DFT results

| compound | symmetry | experiment | functional | calculated band gap E_g [eV] |
|---|---|---|---|---|
| Sr2SnO4 | #138 | Sr2SnO4 (Cmce): optical gap 4.6 eV (roughly, at an unstated temperature, by optical absorption) | HSE06 | 4.57 |
| Sc2Ga2Hf5O16 | #12 | - | r²SCAN0 | 6.98 |